Computed values

Calculations on magnetite (Fe₃O₄) (Fd3̄m) with r2SCAN yield an electronic DOS in a window of about ±0.4 eV centered on the Fermi energy of 0.474 states/eV per atom, a spin polarization around the Fermi energy of -71.00 % and a largest atomic spin magnetic moment of 3.841 μ_B. As measured, Fe3O4 (Fd-3m) has an ordered moment of 3.82 μB (single crystal, for Fe, 298 K, A (tetrahedral) site, 1.2% Ti, room temperature uncertain).
With PBE, we obtain for C₆HfNbTa₄ (P3m1) (+1.2% uniaxial deformation along [112̄0]) an electronic DOS in a window of about ±0.4 eV centered on the Fermi energy of 0.301 states/eV per atom.
With optB88-vdW, we obtain for ordered ReS₁.₂₅Se₀.₇₅ (Pm) (under biaxial strain of -4.5% in the (001) plane, other dimensions fixed) an electronic DOS in a window of about ±0.4 eV centered on the Fermi energy of 0.290 states/eV per atom.
With LDA, we obtain for MoNbS₈W₂ (P3m1) (at 4 gigapascals) an electronic DOS in a window of about ±0.4 eV centered on the Fermi energy of 0.190 states/eV per atom.
With PBEsol, we obtain for ReSe₉TeW (P3m1) an electronic DOS in a window of about ±0.4 eV centered on the Fermi energy of 0.482 states/eV per atom.
With SCAN, we obtain for ZrTi3S8 (C222) an electronic DOS in a window of about ±0.4 eV centered on the Fermi energy of 0.131 states/eV per atom.
With r2SCAN, we obtain for Ag₅O₆Pb₂ (P3̄1m) (-3.6% uniaxial deformation along [0001]) an electronic DOS in a window of about ±0.4 eV centered on the Fermi energy of 0.100 states/eV per atom, a strain energy of 8.071 meV atom⁻¹ and a uniaxial stress (tension positive) of -4.438 GPa.
With r2SCAN, we obtain for Al₈Fe₄Th (I4/mmm) an electronic DOS in a window of about ±0.4 eV centered on the Fermi energy of 0.514 states/eV per atom, a spin polarization around the Fermi energy of -36.41 % and a largest atomic spin magnetic moment of 2.014 μ_B. Experiment gives Al8Fe4Th (I4/mmm) an ordered moment of 1 μB (powder, for Fe, 1.5 K, neutron diffraction).